Cu4Ni3Co in I4/mmm (external pressure of 15 GPa) was studied in GAM, where its N(E) within ~0.2 eV of E_F equals 1.219 states/eV per atom, its spin polarisation of the electronic states near the Fermi level equals -65.67 % and its largest local magnetic moment (spin contribution) equals 1.776 μB.
SnHf3O8 in Cmmm was studied in SevenNet-0 (machine-learned potential), where its heat of formation equals -2.98 eV/atom.
BaSr3O4 in Pm-3m was studied in DFT-PBEsol, where its heat of formation equals -2.72 eV/atom.
GaBN2 in P-6m2 (external pressure of 4 GPa) was studied in DSH, where its calculated minimum direct band gap equals 3.553 eV.
ZnMnLa2As2O2 in P-4m2 was studied in BLYP, where its largest local magnetic moment (spin contribution) equals 3.498 μB.
SnNa2BrI3 in I4mm was studied in DFT-PBEsol, where its mean atomic volume equals 42.2 Å³/atom.
SeOCl2 in P21/m (external pressure of 1.5 GPa) was studied in rev-vdW-DF2, where its median optical transition energy E_med equals 4.508 eV.
C10H14N4NiO10 in P-1 was studied in HSEsol (remark: doubtful), where its effective mass of electrons equals 6.02 m0.
Within DFT (r2SCAN), BaCaMnO4 in I4mm (+0.5% uniaxial strain along [001]) (remark: doubtful) is found to have a hole conductivity effective mass (directional harmonic mean) of 1.358 m0.
Within PET-OMat-S (machine-learned potential), VTiGe2Si2 in F222 (remark: without LO-TO splitting) is found to have a highest Γ-point phonon frequency of 411 cm⁻¹.
Within MACE-MPA-0 (machine-learned potential), MgCaSr2Cl8 in Cmmm is found to have a heat of formation of -2.40 eV/atom.
Experiment gives unstrained TiSi2 (Fddd) a volume of 14.14 Å³/atom (diffraction). hexagonal C40 TiSi2 ((10-10) biaxial strain, ε = +2%) was studied in r2SCAN+D3(BJ), where its mean atomic volume equals 14.2 Å³/atom.